{"compound": "Mo2Si4O7(PO4)4", "space_group": "P-1", "method": "r²SCAN+U", "calculated electronic band gap [eV]": 2.9}
{"compound": "NiCu7", "space_group": "Fm-3m", "method": "r2SCAN meta-GGA", "incompressibility [GPa]": 172}
{"compound": "KAg3In2", "space_group": "Cmcm", "method": "r2SCAN meta-GGA", "G [GPa]": 18, "tensile modulus [GPa]": 46}
{"compound": "NiPdF6", "space_group": "R-3", "method": "r²SCAN+U", "ΔHf [eV atom⁻¹]": -1.8}
{"compound": "Ce4ZrO10", "space_group": "R-3m", "method": "the Bethe-Salpeter equation for an X-ray absorption spectrum (on r²SCAN's bands)", "remark": "at one of O's 5 sites", "σ_abs at the first O K-edge XAS peak (BSE) [Mb]": 1.56}
{"compound": "MgS", "space_group": "F-43m", "method": "r2SCAN meta-GGA", "remark": "without LO-TO splitting", "top zone-centre optical mode [1/cm]": 338, "experiment": "MgS (Fm-3m): highest zone-centre phonon 240 cm⁻¹ (infrared spectroscopy)"}
{"compound": "ilmenite-type CuVO3", "space_group": "R-3", "method": "r²SCAN, from the elastic constants", "vL (polycrystal) [km/s]": 6.32, "S-wave velocity VS of the polycrystalline aggregate [km/s]": 2.63, "Debye temperature (TD) derived from the elastic tensor [K]": 388}
{"compound": "Cd4OS3", "space_group": "P-43m", "method": "HSE06 hybrid DFT", "calculated lowest direct bandgap [eV]": 1.41}
{"compound": "LaLuO3", "space_group": "Pnma", "system": "temperature: 300", "method": "Boltzmann equation in PBEsol", "directionally averaged lattice thermal conductivity κl at 300 K from the phonon BTE with PBEsol force constants [W/(m K)]": 2.14, "smallest principal value of the PBEsol BTE lattice thermal conductivity tensor at 300 K [W/(m K)]": 2.10, "κL,max/κL,min at 300 K from the PBEsol phonon BTE": 1.03, "mean relative phonon linewidth at 300 K (BTE, PBEsol) [%]": 5.74, "κC/(κP + κC) at T = 300 K (PBEsol phonon BTE) [%]": 23.06}
{"compound": "BaPdS2", "space_group": "Cmcm", "method": "r²SCAN+rVV10", "calculated electronic band gap [eV]": 0.3}
{"compound": "Heusler GdCu2In", "method": "r2SCAN meta-GGA", "G [GPa]": 40, "tensile modulus [GPa]": 105}
{"compound": "Sr3Ga4O9", "space_group": "P-1", "method": "r²SCAN+rVV10", "mean atomic volume [Å³/atom]": 15}